First-principles data

PBEsol gives zinc-blende AlAs (F-43m) a mean atomic volume of 22.9 Å3/atom. Measurements on it find a volume of 22.67 Å³/atom (diffraction). TPSS predicts that Ti3AlGe (Pm-3m) has a mean atomic volume of 19.9 Å3/atom. PET-MAD-S 1.6 (machine-learned potential) predicts that rhombohedral LaOF has a mean atomic volume of 15.9 Å3/atom. Measurements on it find a volume of 15.96 Å³/atom (diffraction). GFN1-xTB (tight binding) gives zinc-blende InP (F-43m) (+2.4% uniaxial strain along [110]) a mean atomic volume of 26.9 Å3/atom. Measurements on unstrained InP (F-43m) find a volume of 25.41 Å³/atom (diffraction). PET-OMat-S (machine-learned potential) gives α-Pt2Si (pressure: 4 GPa) a mean atomic volume of 15.4 Å3/atom. As measured, Pt2Si (I4/mmm) at ambient pressure has a volume of 15.49 Å³/atom (diffraction). LDA predicts that RhIrAl2 (P4/mmm) has a mean atomic volume of 13.0 Å3/atom. r2SCAN gives β-cristobalite SiO2 (I-42d) a mean atomic volume of 15.0 Å3/atom. Experiment gives SiO2 (P3221) a volume of 12.55 Å³/atom (diffraction). r2SCAN predicts that cubic BaF2 has a mean atomic volume of 20.2 Å3/atom. Experimentally, it has a volume of 19.86 Å³/atom (diffraction). PBEsol predicts that cooperite (PtS) (-0.5% uniaxial strain parallel to [001]) has a mean atomic volume of 18.3 Å3/atom. As measured, unstrained PtS (P42/mmc) has a volume of 18.36 Å³/atom (diffraction). PET-OMat-S (machine-learned potential) gives ZrTa2C3 (P-3m1) a mean atomic volume of 11.8 Å3/atom. r2SCAN predicts that antiperovskite Na3OCl has a mean atomic volume of 17.7 Å3/atom. Measurements on it find a volume of 18.18 Å³/atom (diffraction). PBEsol predicts that ordered Ga0.5Al0.5N (R-3m) has a mean atomic volume of 8.9 Å3/atom.